Co2Cu2InGa [P-6m2] by WC => magnetic moment per atom 0.33 μB per atom
delafossite PdCoO2 by SCAN => theoretical E_g 0.00 eV; vs experiment: band gap 0 eV (a metal, no gap)
trigonal PbGeP2 [P3m1], constrained to the PbSiP2 lattice by PBE+D3(BJ) => ⟨d_NN⟩ 2.404 Å, mean bond length between the Ge site and its 4 nearest neighbours 2.361 Å
wurtzite SiC, (0001) in-plane biaxial strain of -0.75% by DFT-PBE => E_strain 2.296 meV/atom, ⟨σ_∥⟩ (tension positive) -4.536 GPa
monoclinic Hf2ZrWC4 [C2/m], (100) in-plane biaxial strain of -1% by DFT-r2SCAN => distance from Zr to its farthest first-shell neighbor 2.295 Å, (100) out-of-plane strain 0.606 %
monoclinic Sr3Nb2S7 [C2/m], at 1.5 gigapascals by DFT-PBEsol => density of states N(E) averaged over approximately E_F ± 0.4 eV 0.268 states/eV per atom
hexagonal KCuI3 [P63/mmc] by DFT-PBEsol => V/N 33.4 Å3/atom
Ga3InO6 [Cm] by GFN1-xTB (tight binding) => V/N 11.6 Å3/atom
rhombohedral PdCo [R-3m], (0001) in-plane biaxial strain of -2.25% by MACE-MPA-0 (machine-learned potential) (remark: not the ground state) => V/N 13.0 Å3/atom
tetragonal Sc3InAl2N6 [P4mm], (001) in-plane biaxial strain of +1.6% by PET-MAD-S 1.6 (machine-learned potential) => V/N 10.9 Å3/atom
tetragonal CaFe2PbO6 [P4/mmm] by AM05 => density of states N(E) averaged over approximately E_F ± 0.2 eV 0.223 states/eV per atom, degree of spin polarisation around E_F -23.05 %, largest single-site spin moment (m_max) 2.928 Bohr magnetons
hexagonal YHf2Zr [P-6m2], at 1.5 gigapascals by LAK => density of states N(E) averaged over approximately E_F ± 0.2 eV 0.791 states/eV per atom, Fermi velocity averaged over the Fermi surface 3.144 10⁵ m/s
rhombohedral BaTiO3, (10-10) in-plane biaxial strain of +0.8% by WC => theoretical E_g 2.18 eV; vs experiment: unstrained BaTiO3 (tetragonal, P4mm): band gap 3.3 eV
1T-SnSSe, at 2 gigapascals by PBE+D3(BJ) => cell parameter a 3.728 Å, c lattice constant 5.673 Å, D_calc 5.589 g/cm^3, ⟨d_NN⟩ 2.630 Å, min. Se–1NN distance 2.686 Å, distance from Se to its farthest first-shell neighbor 2.686 Å
cubic Mg3Cd [Pm-3m] by r2SCAN+rVV10 => theoretical E_g 0.00 eV
WMoS4, sheet, -0.5% biaxial strain in its plane by DFT-HSE06 => theoretical E_g 2.30 eV